Simulation summary

Calculations on corundum-type Mg4Ta2O9 (at 12 gigapascals) with MACE-MPA-0 (machine-learned potential) yield a V/N of 10 Å^3/atom. Measurements on Mg4Ta2O9 (P-3c1) at ambient pressure find a volume of 10.82 Å³/atom (diffraction).